Computed values

Compound; Symmetry; System; observed; Functional; Remark; Result
SnSi3C4; P-43m; -; -; HSE06@PBE; -; "calculated maximum bandgap in the neighbourhood of the Fermi energy 2.549 eV; calculated energy gap between occupied and unoccupied states 2.549 eV"
trigonal SrGe2; -; -; -; r2SCAN0; -; "calculated maximum bandgap in the neighbourhood of the Fermi energy 1.050 eV; calculated energy gap between occupied and unoccupied states 1.050 eV"
monoclinic ordered Ge1.5Si1.5N4; Pm, No. 6; In atom occupying a Si lattice site (site 2 of 3), 1 out of 6; -; DFT (PBE); doubtful: the moment doesn't fit the electron count, so bands are partly filled on this k-mesh; "calculated maximum bandgap in the neighbourhood of the Fermi energy 2.802 eV; calculated energy gap between occupied and unoccupied states 0.000 eV"
α-Si3N4; -; neutral Si vacancy (site 2 of 2), supercell size: 28 atoms; undoped Si3N4 (P31c): optical gap = 5.6 eV (powder, diffuse reflectance edge); LAK; -; "calculated maximum bandgap in the neighbourhood of the Fermi energy 3.765 eV; calculated energy gap between occupied and unoccupied states 0.564 eV"
orthorhombic ordered Mg0.5Cd0.5GaAlO4; Imm2, No. 44; neutral Mg-on-Al antisite defect, supercell size: 28 atoms; -; DFT (PBEsol); -; "calculated maximum bandgap in the neighbourhood of the Fermi energy 2.886 eV; calculated energy gap between occupied and unoccupied states 0.000 eV"
rhombohedral ordered Ga0.5Al0.5P0.25As0.75; R3m, No. 160; Zn atom occupying a Ga lattice site (next to 3 As and 1 P), 1 out of 8; -; AM05; -; "calculated maximum bandgap in the neighbourhood of the Fermi energy 1.232 eV; calculated energy gap between occupied and unoccupied states 0.000 eV"
GeC; -; two-dimensional crystal; -; hybrid DFT (HSE06); -; "calculated maximum bandgap in the neighbourhood of the Fermi energy 2.849 eV; calculated energy gap between occupied and unoccupied states 2.849 eV"
Al2AsSb; Pmn21; -; -; HSE06@PBE; -; "calculated maximum bandgap in the neighbourhood of the Fermi energy 1.458 eV; calculated energy gap between occupied and unoccupied states 1.458 eV"
cubic KBr; Pm-3m, No. 221; -; KBr (Fm-3m): band gap = 7.4 eV; TPSS; -; "calculated maximum bandgap in the neighbourhood of the Fermi energy 4.312 eV; calculated energy gap between occupied and unoccupied states 4.312 eV"
rhombohedral AlGaMgO4; R3m, No. 160; neutral O vacancy (next to 3 Ga), supercell size: 28 atoms; -; SCAN; -; "calculated maximum bandgap in the neighbourhood of the Fermi energy 2.545 eV; calculated energy gap between occupied and unoccupied states 2.545 eV"
cubic ordered Ba0.75Sr0.25S; Pm-3m, No. 221; -; -; PW91; -; "calculated maximum bandgap in the neighbourhood of the Fermi energy 2.199 eV; calculated energy gap between occupied and unoccupied states 2.199 eV"
GaTe; -; two-dimensional crystal; -; RPBE; -; "calculated maximum bandgap in the neighbourhood of the Fermi energy 1.639 eV; calculated energy gap between occupied and unoccupied states 1.639 eV"
tetragonal ordered Mg0.5Zn0.5O; P-4m2, No. 115; biaxially strained by +2% in the (001) plane; Mg0.5Zn0.5O (alloy): band gap = 4.5 eV (film, metastable solid solution); DFT (PBE); -; "calculated maximum bandgap in the neighbourhood of the Fermi energy 1.898 eV; calculated energy gap between occupied and unoccupied states 1.898 eV"
trigonal ordered Ga0.5Al0.5N; P3m1, No. 156; neutral Ga vacancy, supercell size: 36 atoms; -; PBE0@PBE; -; "calculated maximum bandgap in the neighbourhood of the Fermi energy 1.831 eV; calculated energy gap between occupied and unoccupied states 1.198 eV; total spin moment per cell 3 μ_B; max. atomic spin moment ms 0.230 μ_B"
rhombohedral ScAl3O6; R3, No. 146; -; -; WC; -; "calculated maximum bandgap in the neighbourhood of the Fermi energy 5.074 eV; calculated energy gap between occupied and unoccupied states 5.074 eV"
cubic ordered Mg0.5Cd0.5Al2O4; F-43m, No. 216; neutral O vacancy (next to 3 Al and 1 Cd), supercell size: 28 atoms; -; HSE06@PBE; -; "calculated maximum bandgap in the neighbourhood of the Fermi energy 2.901 eV; calculated energy gap between occupied and unoccupied states 2.901 eV"
Cs3HF2; Immm; neutral O interstitial, 30-atom cell; -; DFT (PBEsol); -; "calculated maximum bandgap in the neighbourhood of the Fermi energy 3.169 eV; calculated energy gap between occupied and unoccupied states 3.169 eV"
rhombohedral CdZn5S6; R3m, No. 160; Al atom occupying a Zn lattice site (site 4 of 5), doped with 20% aluminum; -; DFT (r2SCAN); -; "calculated maximum bandgap in the neighbourhood of the Fermi energy 2.118 eV; calculated energy gap between occupied and unoccupied states 0.000 eV"
monoclinic ordered NaGa0.5Al0.5O2; Pc, No. 7; neutral Ga vacancy, supercell size: 32 atoms; -; PBEsol+D3; -; "calculated maximum bandgap in the neighbourhood of the Fermi energy 2.924 eV; calculated energy gap between occupied and unoccupied states 0.318 eV"
rhombohedral MgSnO3; R3m, No. 160; Al atom occupying a Sn lattice site, +2% biaxial strain in the (0001) plane (indexed on the ordered cell), 1 in 7; MgSnO3 (phase not stated): optical gap = 3.38 eV (film, direct allowed, spray-deposited from 1:1 Mg:Sn solution, annealed at 500 C, Tauc plot); DFT (LDA); -; "calculated maximum bandgap in the neighbourhood of the Fermi energy 0.472 eV; calculated energy gap between occupied and unoccupied states 0.000 eV"
rhombohedral ordered MgGe0.5Si0.5O3; R3, No. 146; neutral O vacancy (site 1 of 2), supercell size: 40 atoms; -; DFT (PBEsol); -; "calculated maximum bandgap in the neighbourhood of the Fermi energy 3.376 eV; calculated energy gap between occupied and unoccupied states 3.376 eV"
trigonal ordered W0.5Mo0.5S1.5Se0.5; P3m1, No. 156; -; -; PBE0; -; "calculated maximum bandgap in the neighbourhood of the Fermi energy 1.958 eV; calculated energy gap between occupied and unoccupied states 1.958 eV"
orthorhombic CaMg3H8; Immm, No. 71; -; -; HSE06@PBE; -; "calculated maximum bandgap in the neighbourhood of the Fermi energy 3.922 eV; calculated energy gap between occupied and unoccupied states 3.922 eV"
orthorhombic ordered CuIn0.5Ga0.5O2; Pmma, No. 51; Hg atom occupying a Ga lattice site, 1 out of 4; -; r2SCAN0; doubtful: the k-mesh, or the interpolation on it, may be too coarse; calculated maximum bandgap in the neighbourhood of the Fermi energy 1.215 eV
HgZn3S4; P-4m2; P substituting for S (next to 4 Zn), under +1.2% of biaxial strain in the (001) plane (on the ordered crystal's own axes), 1 in 16; -; DFT (r2SCAN); -; "calculated maximum bandgap in the neighbourhood of the Fermi energy 1.472 eV; calculated energy gap between occupied and unoccupied states 0.000 eV"
monoclinic Ga2S3; Cc; Br substituting for S (site 3 of 3), 1 in 18; undoped Ga2S3 (Cc): band gap = 2.8 eV; PW91; -; "calculated maximum bandgap in the neighbourhood of the Fermi energy 1.197 eV; calculated energy gap between occupied and unoccupied states 0.000 eV"
orthorhombic SbSI; Pnma, No. 62; Bi atom occupying a Sb lattice site, 1 out of 8; undoped SbSI (paraelectric orthorhombic Pnma): band gap = 1.89 eV (single crystal, 300 K, optical absorption spectroscopy); HSE06@PBE; -; "calculated maximum bandgap in the neighbourhood of the Fermi energy 2.218 eV; calculated energy gap between occupied and unoccupied states 2.218 eV"
chalcopyrite MgSiP2; I-42d, No. 122; -; band gap = 2.03 eV (chalcopyrite, 298 K, pseudodirect, E perpendicular to c, photoconductivity); PBE0; -; "calculated maximum bandgap in the neighbourhood of the Fermi energy 2.711 eV; calculated energy gap between occupied and unoccupied states 2.711 eV"
ZrO2; P42/nmc; neutral Zr vacancy, 24-atom cell; undoped ZrO2 (tetragonal, P42/nmc): band gap = 5.8 eV; DFT (PBEsol); -; "calculated maximum bandgap in the neighbourhood of the Fermi energy 3.268 eV; calculated energy gap between occupied and unoccupied states 0.159 eV"
trigonal KAlGeO4; P31c, No. 159; -; -; DFT (PBE); -; "calculated maximum bandgap in the neighbourhood of the Fermi energy 3.865 eV; calculated energy gap between occupied and unoccupied states 3.865 eV"
HfTiO4; I-4m2; neutral Hf-on-Ti antisite, 30-atom cell; HfTiO4 (orthorhombic, Pbcn): optical gap = 3.42 eV (film, annealed, indirect allowed transition, XPS Hf:Ti 0.38:0.62, optical absorption); B3LYP; -; "calculated maximum bandgap in the neighbourhood of the Fermi energy 4.332 eV; calculated energy gap between occupied and unoccupied states 4.332 eV"
monoclinic ordered Ge0.5Si2.5N4; Pm, No. 6; -; -; hybrid DFT (HSE06); -; "calculated maximum bandgap in the neighbourhood of the Fermi energy 5.663 eV; calculated energy gap between occupied and unoccupied states 5.663 eV"